Computed values

Y7Sc7Te2Se12 [R3], far pair | DFT-r2SCAN (remark: doubtful: the cell, or its vacuum, may be too small for this result) | pair interaction energy (negative = attractive) -0.056 eV
monoclinic Hf4 Mg1 S8 [C2/m], neutral vacancy on the S sublattice (site 1 of 3), 26-atom host supercell, chemical potentials taken from the elemental phases | r2SCAN+SOC | ΔE_f 4.45 eV
trigonal Ga1 Ir3 Sc2 [P-3m1], (10-10) face, 3.8 Å slab | DFT-HSE06 (remark: doubtful) | CBM depth below vacuum 2.91 eV
Mo2AsP [P-6m2], W substituting for Mo, 1 in 18 | DFT-HSE06 (remark: doubtful: it includes the strain energy of another functional's geometry) | energy of substitution 0.63 eV
HfSbTe [Immm], (100) surface, 7.7 Å film | DFT-HSE06 (remark: doubtful: it includes the strain energy of another functional's geometry) | surface energy 1.12 J m⁻²
wurtzite manganese(II) telluride, (11-20) face, 6.6 Å slab | DFT-r2SCAN (remark: not the ground state; doubtful: it includes the strain energy of another functional's geometry) | surface energy 0.38 J m⁻²
γ′-trinickel aluminide [Pm-3m] | DFT-PBEsol | density of electronic states g(E) within roughly 0.4 eV on either side of the Fermi level 0.955 states/eV per atom | electron spin polarization in an energy window around E_F -24.41 % | largest atomic spin magnetic moment 0.252 Bohr magnetons; vs expt.: ordered moment 0.075 μB (cubic Cu3Au type (L1_2), for Ni, magnetisation)
trigonal Mo1 Si1 Ti1 [P31m], substitutional Hf on the Ti site, site fraction 1/9 | HSE12s | density of electronic states g(E) within roughly 0.4 eV on either side of the Fermi level 0.590 states/eV per atom
monoclinic Cd1 I4 V1 [C2/m], two-dimensional crystal, 2-layer stack | v2-sregTM | total magnetic moment per atom 0.50 μB/atom
tetragonal Cr3 Mo4 [I4/mmm], substitutional W on the Cr site (8-fold site), site fraction 1/15 | DFT-r2SCAN | a-axis lattice constant 3.042 Å | cell length c 21.24 Å | average nearest-neighbor distance at the 8-coordinate dopant site 2.657 Å | lattice volume change on a per-atom basis 1.018 %
tetragonal Si3 Y1 [I4/mmm], substitutional Sc on the Y site (17-fold site), site fraction 1/8 | DFT-HSE06 | density of electronic states g(E) within roughly 0.4 eV on either side of the Fermi level 0.307 states/eV per atom
tetragonal Hf2 Ir3 Mg1 [P4/mmm], (101) face, 6.0 Å slab | DFT-PBEsol | surface energy 2.49 J m⁻²